Simulation summary

Li3Ni3AgO8 (R-3m), at 10 GPa | PBEsol | volume 8.5 Å³ per atom
In5N2P3 (Imm2), -1.5% uniaxial strain along [100] | vdW-DF-cx | volume 21.4 Å³ per atom
CrO (P4_2/mmc), -1.6% biaxial strain in the (001) plane | SCAN | largest spin moment on one atom 3.331 μB | energy relative to the unstrained cell 3.919 meV/atom | mean in-plane stress, positive in tension -3.136 GPa
zinc-blende InP (F-43m), -1.5% uniaxial strain along [110], other dimensions held | Vashishta (force field) | energy relative to the unstrained cell 2.119 meV/atom | uniaxial stress, positive in tension -1.806 GPa
ScAlAs2 (P3m1) | LDA | elastic Debye temperature 225.3 K
beta-Ge3N4 (P63/m), +1.5% uniaxial strain along [1-100] | PBEsol | volume 12.5 Å³ per atom
In2GaP3 (I-4m2) | PET-MAD-S 1.6 (machine-learned potential) | bulk modulus 69 GPa
Se (P3121), at 1 GPa | PET-OMAD-S (machine-learned potential) (remark: doubtful: it includes the strain energy of another functional's geometry) | enthalpy relative to the P3221 structure 0.250 meV/atom
WN (P63/mmc) | PBEsol | elastic constant C13 312.7 GPa | elastic constant C33 521.0 GPa | elastic constant C44 89.98 GPa | Poisson's ratio (Hill average) 0.361 | longitudinal speed of sound in a polycrystal 5.814 km/s | transverse speed of sound in a polycrystal 2.712 km/s
TiO2-II (Pbcn), +1% biaxial strain in the (100) plane | rigid-ion Morse (force field) | volume 10.5 Å³ per atom [lab value: unstrained TiO2 (P42/mnm): volume = 10.41 Å³/atom (diffraction)]
farringtonite Mg3P2O8 (P2_1/c) | PBE+D3(BJ) | theoretical smallest direct gap 5.150 eV
BaMnSb2 (I4/mmm) | PBE | volume 31.6 Å³ per atom [lab value: volume = 31.22 Å³/atom (diffraction)]
Li3LaBi2 (P-3m1), +2% biaxial strain in the (0001) plane, other dimensions held | PBE+D3(BJ) (remark: without LO-TO splitting) | top optical phonon 372 cm⁻¹
zinc blende Si0.5Ge0.5 | PBE (remark: doubtful) | static permittivity 15.7
Zn2SnGeO6 (C2/m) | r²SCAN | shortest distance from Ge to its first shell of neighbours 1.842 Å | longest distance from Ge to its first shell of neighbours 1.976 Å
austenite (Fe) | MACE-MPA-0 (machine-learned potential) (remark: not the ground state) | shear modulus (Hill average) 75.57 GPa | Young's modulus (Hill average) 162.2 GPa | elastic constant C11 113.6 GPa | elastic constant C12 38.19 GPa | elastic constant C44 120.0 GPa [lab value: Young's modulus = 120 GPa (austenite (fcc), 1185 K, dynamic technique), C11 = 154 GPa (fcc, 1428 K), C12 = 122 GPa (γ (fcc), single crystal, 1428 K, adiabatic, approximate), C44 = 77 GPa (γ (fcc), single crystal, 1428 K, adiabatic, approximate); Fe (Im-3m): shear modulus = 81 GPa (298 K)]